[r2SCANh] ZnTiTa2O8 (P2, monoclinic): magnetization M = 0.00 μ_B/atom
[r2SCAN] CsCl-type HfOs: incompressibility = 237 GPa
[r2SCAN] Mn3Sb2 (Ibam, orthorhombic): D_calc = 6.33 g cm⁻³, energy relative to competing phases = 35 meV atom⁻¹, cohesion energy = 3.12 eV/atom, electronic density of states at the Fermi level N(E_F) = 0.24 per eV per atom
[r2SCAN] Ba3Cu2Mn4S8 (C2/m): D_calc = 4.25 g cm⁻³, energy relative to competing phases = 65 meV atom⁻¹, cohesion energy = 4.35 eV/atom
[r2SCAN] FeNiSb4 (P2/m, monoclinic): largest atom-resolved magnetic moment = 1.47 μ_B, magnetisation μ_0M = 0.00 T, absolute value of the spin polarization at E_F = 0.0 %, energy gain of the FM state over the most stable alternative spin configuration = -14 meV per magnetic atom
[r2SCAN+rVV10] LaB2C2 (P4/mbm, tetragonal): calculated band-gap energy = 0.00 eV
[PBE] Sc2NiGe (Amm2): D_calc = 5.09 g cm⁻³, energy relative to competing phases = 55 meV atom⁻¹, cohesion energy = 4.87 eV/atom, electronic density of states at the Fermi level N(E_F) = 0.57 per eV per atom
[r2SCAN] NiV2S4 (Fd-3m, cubic): volume per atom = 16.7 A^3/atom
[r2SCANh] Zn2SiS4 (Pmc2_1, orthorhombic): magnetization M = 0.00 μ_B/atom
[r2SCAN+rVV10] MgBe2N2 (P-3m1): magnetization M = 0.00 μ_B/atom
[r2SCAN] Sc2Al (P-62m, hexagonal): D_calc = 2.97 g cm⁻³, energy relative to competing phases = 49 meV atom⁻¹, cohesion energy = 4.21 eV/atom, electronic density of states at the Fermi level N(E_F) = 0.62 per eV per atom
[r2SCAN] La2Hf2Ta2N5 (P-3m1, trigonal): volume per atom = 14.0 A^3/atom
[DD-RSH-CAM with spin-orbit coupling] Bi2SeS2 (P-3m1, trigonal): calculated excess of the smallest direct bandgap over the fundamental bandgap at the DD-RSH-CAM level = 0.00 eV
[r2SCAN+rVV10] ruthenium tetraphosphide (RuP4) (C2/c, monoclinic): D_calc = 4.83 g cm⁻³, energy relative to competing phases = 44 meV atom⁻¹, cohesion energy = 4.67 eV/atom; vs measured: RuP4 (r (CdP4 type), P21/c): density = 4.86 g/cm³ (298 K, X-ray density)
[r2SCAN+rVV10] LiDyS2 (R-3m, rhombohedral): E_f = -2.12 eV/atom
[r2SCAN+U] Mn2FeReO8 (P2, monoclinic): D_calc = 6.31 g cm⁻³, energy relative to competing phases = 77 meV atom⁻¹, electronic density of states at the Fermi level N(E_F) = 0.01 per eV per atom
[r2SCAN] lithium metaarsenate (LiAsO3) (R3c, rhombohedral), non-spin-polarized: E_f = -1.57 eV/atom
[r2SCAN+U] NiAlF6 (P-1, triclinic): magnetization M = 0.12 μ_B/atom
[PBE] NaWMoO6 (F-43m, cubic): shear modulus G = 116 GPa, Young's modulus = 294 GPa
[r2SCAN+U] cesium vanadium trioxide (CsVO3) (Pbcm, orthorhombic): D_calc = 3.97 g cm⁻³, energy relative to competing phases = -30 meV atom⁻¹
[r2SCAN] NaRh2Zn3 (P6/mmm): volume per atom = 16.4 A^3/atom
[G₀W₀@r2SCAN (with r2SCAN's spin-orbit coupling added)] spinel-type lithium orthomolybdate: calculated direct QP gap (G₀W₀+SOC) = 6.69 eV, calculated G₀W₀+SOC gap difference E_g(direct) − E_g(fundamental) = 0.06 eV
[DD-r2SCANH with spin-orbit coupling] CsRb2Au3As2 (R-3m, rhombohedral): calculated band-gap energy = 1.90 eV
[r2SCAN] KCu2F5 (Cmmm, orthorhombic): D_calc = 4.25 g cm⁻³, energy relative to competing phases = 28 meV atom⁻¹, cohesion energy = 3.78 eV/atom
[r2SCAN+D4] (N2H4)(As4S4) (C2): volume per atom = 18.7 A^3/atom
[r2SCAN+rVV10] PO2 (Pmn2_1, orthorhombic): volume per atom = 14.3 A^3/atom
[r2SCAN] Cs3Cr3Bi7As2 (Cm, monoclinic): D_calc = 6.50 g cm⁻³, energy relative to competing phases = 163 meV atom⁻¹, cohesion energy = 2.44 eV/atom, electronic density of states at the Fermi level N(E_F) = 0.52 per eV per atom
[PBE] NaBaBi (Pnma, orthorhombic): volume per atom = 37.6 A^3/atom; vs measured: NaBaBi (P-62m): volume = 36.16 Å³/atom (diffraction)
[r2SCAN+rVV10] CrOF (Pmn2_1, orthorhombic): volume per atom = 10.4 A^3/atom
[r2SCAN] HoMgCu2Zn2 (Imm2, orthorhombic): E_f = -0.28 eV/atom
[the Bethe-Salpeter equation (on r2SCAN's bands)] calcium dioxide (CaO2) (C2/c, monoclinic): BSE binding energy of the lowest singlet exciton = 1.911 eV, first bright exciton energy above S_1 = 1298 meV, offset above S_1 of the lowest singlet exciton that is not optically dark = 0.000 meV, total oscillator strength f_tot of the first bright exciton = 0.23 per nm³, lowest bright exciton oscillator strength for optimally polarised light = 0.7 per nm³, singlet–triplet exchange splitting of the lowest exciton = 1069.0 meV
[r2SCAN+rVV10] Li4CaEuPb2 (P4/mmm, tetragonal): D_calc = 6.07 g cm⁻³, energy relative to competing phases = 4 meV atom⁻¹, cohesion energy = 2.67 eV/atom, electronic density of states at the Fermi level N(E_F) = 0.07 per eV per atom